DFT results

Crystal & Symmetry & System & Theory & Remark & Result & observed \\
\hline
AgCuSe & P4/nmm & - & PBE & doubtful: it includes the strain energy of another functional's geometry & formation enthalpy -0.02 eV atom⁻¹ & - \\
ScAlO$_3$ & P3m1, no. 156 & - & MACE-MPA-0+D3(BJ) (machine-learned potential) & - & formation enthalpy -3.34 eV atom⁻¹ & - \\
Ti$_3$TaSi$_4$ & Pmmm, no. 47 & - & PBEsol & - & density ρ 6.256 g/cm³; average distance from each atom to its closest neighbor 2.586 Å; lattice constant a 3.555 Å; unit cell dimension b 4.316 Å; lattice parameter c 7.557 Å; average nearest-neighbor distance at the 12-coordinate Ta site 2.763 Å & - \\
CoNi2Si6 & Immm & - & RPBE & - & N(E$_F$) 0.144 states/eV per atom & - \\
Ni$_8$CoFe$_2$Mn & Pmm2, no. 25 & +0.8% biaxial strain in the (010) plane & PBE & - & V/N 11.3 Å³/atom & - \\
ordered Si$_{1.5}$Ge$_{0.5}$C & Pm, no. 6 & - & PBE & - & formation enthalpy 0.20 eV atom⁻¹ & - \\
β-Si$_3$N$_4$ & - & -0.8% biaxial strain in the (0001) plane & PBE & doubtful: it includes the strain energy of another functional's geometry & E$_{strained}$ − E$_{unstrained}$ 9.822 meV/atom & - \\
BaNi2PAs & P4mm & - & MACE-MPA-0 (machine-learned potential) & - & minimum optical phonon frequency ω$_{min}$ at the Γ point (imaginary modes negative) 94.68 cm-1 & - \\
Al$_3$PAs$_2$ & Imm2, no. 44 & - & GFN1-xTB (tight binding) & without LO-TO splitting & highest-frequency Γ mode without LO–TO splitting 404 cm-1 & - \\
ScSbO$_4$ & P$\bar{4}$m2, no. 115 & - & revTPSS & - & computed bandgap 0.18 eV & - \\
V$_4$CoMnO$_8$ & I$\bar{4}$, no. 82 & - & PBE+U & - & lattice constant a 6.130 Å; lattice parameter c 8.515 Å & - \\
Cl2 In1 P2 V1 & Pm & (100) plane strained biaxially by +1%, remaining dimensions unchanged & rev-vdW-DF2 & - & maximum local spin moment 1.765 μB; E$_{strained}$ − E$_{unstrained}$ 0.828 meV/atom; mean in-plane stress (negative in compression) 0.817 GPa & - \\
Al$_2$GaN$_3$ & P3m1, no. 156 & -1% biaxial strain in the (0001) plane & PBE & - & direction-averaged hole mass m$_h$ (harmonic mean) 0.699 m_e; E$_{strained}$ − E$_{unstrained}$ 3.132 meV/atom; mean in-plane stress (negative in compression) -4.505 GPa & - \\
ordered Ge$_{0.25}$Si$_{0.75}$ & P3m1, no. 156 & -1.2% biaxial strain in the (0001) plane & GLLB-SC & - & direction-averaged hole mass m$_h$ (harmonic mean) 0.233 m_e & - \\
NiPdMnFe & Pmmm, no. 47 & +1% uniaxial strain along [010] & PET-OMat-S (machine-learned potential) & - & V/N 13.0 Å³/atom & - \\
fluorite-type Ga$_2$Pt & Fm$\bar{3}$m, no. 225 & - & PBE & without LO-TO splitting & highest-frequency Γ mode without LO–TO splitting 164 cm-1 & - \\
ordered InP$_{0.25}$As$_{0.5}$Sb$_{0.25}$ & Amm2, no. 38 & - & GFN1-xTB (tight binding) & without LO-TO splitting & highest-frequency Γ mode without LO–TO splitting 326 cm-1 & - \\
Al$_3$Ga$_3$AsP$_5$ & P1, no. 1 & at 2 GPa & PBE & - & direction-averaged hole mass m$_h$ (harmonic mean) 0.268 m_e & - \\
CdS & F$\bar{4}$3m, no. 216 & on the lattice of CdSe & PBEsol & - & Poisson's ratio ν$_H$ in the Hill approximation 0.243; longitudinal sound velocity v$_l$ (polycrystalline) 3.706 km s⁻¹; speed of sound (shear waves, polycrystal) 2.159 km s⁻¹; Debye temperature (elastic) 234.6 K & unstrained CdS (P63mc): Poisson's ratio = 0.364 (isotropic average of measured elastic constants), longitudinal speed of sound = 4.47 km/s, Debye temperature = 219 K; unstrained CdS (wurtzite, P63mc): transverse speed of sound = 1.84 km/s \\
CrMo$_2$N$_3$ & R$\bar{3}$c, no. 167 & - & MACE-MPA-0 (machine-learned potential) & - & bulk modulus B$_0$ 359 GPa & - \\
CdSnTe$_2$ & P4/mmm, no. 123 & - & PBEsol+D3(BJ) & - & minimum optical phonon frequency ω$_{min}$ at the Γ point (imaginary modes negative) 30.65 cm-1 & - \\
ZrSnS4 & - & sheet & PBEsol & without LO-TO splitting & highest-frequency Γ mode without LO–TO splitting 347 cm-1 & - \\
Ta$_4$HfC$_5$ & R$\bar{3}$m, no. 166 & - & r2SCAN & - & computed bandgap 0.00 eV & - \\
MgGeSi & R3m & - & PBE & - & V/N 20.4 Å³/atom & - \\